Calculated properties

tetragonal zinc zirconate [No. 140]
functional: r2SCAN
calculated min. direct gap: 1.096 eV

monoclinic SnTiCa2PN3 [No. 6]
functional: HSE06
calculated min. direct gap: 0.928 eV

In3AlP2Sb2 [Cm]
functional: HSE06
calculated min. direct gap: 0.776 eV

trigonal Zn4HgMgTe6 [No. 156]
functional: GLLB-SC
calculated min. direct gap: 1.056 eV

monoclinic NaP3O8 [No. 12], under uniaxial strain of -1% in the [001] direction
functional: QSGW
calculated min. direct gap: 9.751 eV

orthorhombic ordered Ga0.5Al0.5P0.5As0.5 [No. 25], biaxially strained by -1% in the (001) plane
functional: LDA
calculated min. direct gap: 1.321 eV

trigonal BiSrPO6 [No. 149]
functional: revTPSS
calculated min. direct gap: 1.821 eV

trigonal GaAs5Se6Te3 [No. 156], +3% (0001) biaxial strain, out-of-plane dimension fixed
functional: GW (G0W0 from HSE06)
remark: doubtful: the result may have an error that comes from the set-up or the analysis
calculated min. direct gap: 0.783 eV

monoclinic ordered In0.25Al0.625Ga0.125Te0.5S0.5 [No. 8], biaxially strained by +1.2% in the (100) plane
functional: r2SCAN+D3(BJ)
calculated min. direct gap: 0.444 eV

triclinic C10H20MgO12 [No. 2], under 0.5 GPa
functional: HSE06+D3(BJ)
calculated min. direct gap: 4.236 eV

rhombohedral GaTlF6 [No. 148], +3% (0001) biaxial strain, out-of-plane dimension fixed
functional: HSE06
calculated min. direct gap: 4.787 eV
E_strain: 1.200 meV atom⁻¹
mean in-plane normal stress in the tension-positive convention: 0.985 GPa

monoclinic ruthenium tetroxide [No. 15]
functional: SCAN
calculated min. direct gap: 2.625 eV

monoclinic Zn4Pb3Te7 [No. 8]
functional: M05-2X
calculated min. direct gap: 3.541 eV

thortveitite-type scandium disilicate
functional: r2SCANh
calculated min. direct gap: 6.157 eV

K2Te5 [C2/m]
functional: SCAN
calculated min. direct gap: 0.659 eV

TlNO2 [P3121], -2.4% biaxial strain in the (0001) plane
functional: RS-DDH
calculated min. direct gap: 3.686 eV

tetragonal tin dioxide [No. 122]
functional: HSE06
calculated min. direct gap: 4.136 eV
G_VRH: 8.25 GPa
isotropic Young's modulus in the Voigt–Reuss–Hill (VRH) scheme: 21.15 GPa
elastic stiffness coefficient c11: 36.25 GPa
elastic stiffness coefficient c12: -0.21 GPa
elastic stiffness coefficient c13: 12.83 GPa
experimental value: SnO2 (P42/mnm): shear modulus = 101.7 GPa, Young's modulus = 233 GPa; SnO2 (tetragonal, P42/mnm): band gap = 3.6 eV

monoclinic B6P5As [No. 8], under +2.25% shear between [001] and [010]
functional: M08-HX
calculated min. direct gap: 4.293 eV

monoclinic WSnO5 [No. 5], under uniaxial strain of +1% in the [010] direction
functional: LDA
calculated min. direct gap: 2.337 eV

rhombohedral SrCs2Te2O8 [No. 166]
functional: HSE06
calculated min. direct gap: 4.802 eV

chalcopyrite magnesium silicon arsenide, biaxially strained by -4.5% in the (100) plane
functional: WC
calculated min. direct gap: 0.811 eV
experimental value: unstrained MgSiAs2 (I-42d): optical gap = 1.83 eV (at an unstated temperature)

monoclinic ordered In0.375Ga0.125Al0.5Sb0.125As0.875 [No. 6], +3.6% (100) biaxial strain, out-of-plane dimension fixed
functional: HSE06
calculated min. direct gap: 0.521 eV
E_strain: 28.89 meV atom⁻¹
mean in-plane normal stress in the tension-positive convention: 4.713 GPa

NaBaHgBi [F-43m]
functional: GW (G0W0 from r2SCAN)
calculated min. direct gap: 1.238 eV

rhombohedral ordered Na0.8K0.2I [No. 166]
functional: GW (G0W0 from r2SCAN)
calculated min. direct gap: 5.919 eV